Computed values

RbNbF₃ [Pm3̄m, cubic], +2.4% [110] uniaxial strain; CHGNet 0.3.0 (machine-learned potential); mean atomic volume: 17.5 Å³ per atom
VFe₃N [Pm3̄m, cubic]; WC (remark: doubtful); net spin moment: 0.32 μB per atom
SnPb₅Si₂ [P3m1, trigonal]; GGA-PBE; bulk modulus B: 31 GPa
ScVSi₂S₂ [P4mm, tetragonal]; SevenNet-l3i5 (machine-learned potential) (remark: without LO-TO splitting); highest optical phonon frequency at Γ: 331 cm-1
InGaSe₂, nanosheet; rev-vdW-DF2; harmonic mean of the directional hole effective masses: 3.248 m_e
rock-salt calcium telluride; PET-OMat-S (machine-learned potential); mean atomic volume: 32.8 Å³ per atom [experiment: volume 31.93 Å³/atom (diffraction)]
RbKNb₂O₆ [P4/mmm, tetragonal], -0.8% [001] uniaxial strain; B3LYP; theoretical Eg^dir: 3.193 eV
Mg₃ZnSn₂O₈ [R3̄m, rhombohedral]; HSE06 hybrid DFT; theoretical bandgap: 3.05 eV
CsGeBrI2 [P4/mmm]; GW (G₀W₀@PBE); theoretical Eg^dir: 0.710 eV
Sn3GeO8 [Cmmm]; MACE-MPA-0 (machine-learned potential); G_VRH: 93.80 GPa; Hill Young's modulus EH: 240.1 GPa; νH: 0.280; polycrystalline longitudinal sound velocity: 6.856 km/s; transverse elastic wave velocity in the polycrystal: 3.792 km/s; θD^el: 552.3 K
Sn4S3Se [Imm2], -3% uniaxial strain along [100]; DFT-LDA; mean atomic volume: 23.0 Å³ per atom
Ta₂AsP [P6̄m2, hexagonal], under uniaxial strain of +3% in the [112̄0] direction, other dimensions fixed; SevenNet-0 (machine-learned potential); lowest zone-center optical phonon frequency (negative if imaginary): 94.94 cm-1
InGa₃Tl₂P₆ [P4̄m2, tetragonal]; GGA-PBEsol; harmonic mean of the directional hole effective masses: 0.075 m_e
TiHfCN [R3m, rhombohedral], -1% [112̄0] uniaxial strain; GGA-PBE; mean atomic volume: 11.0 Å³ per atom
NaYF₄ (sodium yttrium fluoride) [R3̄m, rhombohedral]; GGA-PBE; G_VRH: 28.59 GPa; Hill Young's modulus EH: 71.93 GPa; elastic stiffness coefficient c11: 118.8 GPa; elastic stiffness coefficient c12: 42.91 GPa; elastic stiffness coefficient c13: 23.25 GPa
PbTe (lead(II) telluride) [P6₃/mmc, hexagonal], biaxially strained by -1.5% in the (0001) plane; GGA-PBE; strain energy: 2.645 meV per atom; average in-plane normal stress (+ tensile, − compressive): -0.785 GPa
Cd6SSe2Te3 [P3m1]; PET-OMat-S (machine-learned potential); lowest zone-center optical phonon frequency (negative if imaginary): 18.77 cm-1
WMoS₃Se [P3m1, trigonal], under uniaxial strain of -3.6% in the [0001] direction, other dimensions fixed; PBE+D3(BJ); strain energy: 6.434 meV per atom; uniaxial tensile stress (negative in compression): -3.340 GPa
ZrS₂ (zirconium(IV) sulfide), nanosheet, +4% uniaxial strain along the shortest lattice vector; HSE06 hybrid DFT; ionization potential: 7.03 eV
CdLaScO4 [I4mm]; CHGNet 0.3.0 (machine-learned potential); mean atomic volume: 14.6 Å³ per atom
Cd₂Sn₂GeO₈ [C2/m, monoclinic]; PBE0@PBE; theoretical bandgap: 2.94 eV
LiCo6P4 [P-6m2]; rSCAN (remark: doubtful: it includes the strain energy of another functional's geometry); formation energy from the elements: -0.59 eV/atom
ZnS (zinc(II) sulfide) [P6₃mc, hexagonal], under uniaxial strain of +1.5% in the [0001] direction, other dimensions fixed; GGA-PBEsol; mean NN distance: 2.329 Å; shortest Zn–X distance (X in the first shell): 2.329 Å; longest Zn–X distance (X = first-shell neighbor): 2.343 Å
Ni₂AlAs [Pmn2₁, orthorhombic], biaxially strained by +1.6% in the (001) plane; GGA-PBE; longest Al–X distance (X = first-shell neighbor): 2.863 Å; perpendicular strain ε⊥ along the (001) normal: -1.896 %
HfZrGe₂O₈ [I4̄, tetragonal]; GGA-PBEsol; elastic stiffness coefficient c33: 330.5 GPa; elastic stiffness coefficient c44: 76.22 GPa; νH: 0.319; polycrystalline longitudinal sound velocity: 6.962 km/s; transverse elastic wave velocity in the polycrystal: 3.590 km/s; θD^el: 549.3 K
Cu2S [Pn-3m]; r2SCAN meta-GGA; mean atomic volume: 19.7 Å³ per atom [experiment: Cu2S (P43212): volume 15.02 Å³/atom (diffraction)]
θ-Al2O3 [C2/m], -1% biaxial strain in the (001) plane; rigid-ion Morse (force field); mean atomic volume: 8.8 Å³ per atom [experiment: unstrained Al2O3 (C2/m): volume 9.37 Å³/atom (diffraction)]
InSe, sheet, +1.5% biaxial strain in its plane; PET-OMat-S (machine-learned potential); strain energy: 3.127 meV per atom; average in-plane stress (tensile positive): 0.895 N/m
MgO [Pm-3n], -3% biaxial strain in the (001) plane; GGA-PBE; volumetric mass density: 2.354 g/cm³; mean NN distance: 1.954 Å; shortest O–X distance (X in the first shell): 1.947 Å; longest O–X distance (X = first-shell neighbor): 1.971 Å; perpendicular strain ε⊥ along the (001) normal: 1.743 % [experiment: unstrained MgO (periclase, Fm-3m): density 3.58 g/cm³ (298 K)]
PbV₂O₆ (lead metavanadate) [Pnma, orthorhombic]; GGA-PBEsol; mean atomic volume: 12.5 Å³ per atom
Mg₃Zn₅O₈ [Pm, monoclinic], Pm ordered phase, 42% dissimilar pairs; optB88-vdW; theoretical Eg^dir: 1.749 eV
In₃Cu₅O₄ [Cm, monoclinic], at 2.5 GPa; r2SCAN meta-GGA (remark: doubtful); density of states within about 0.4 eV of the Fermi energy: 0.175 states/eV per atom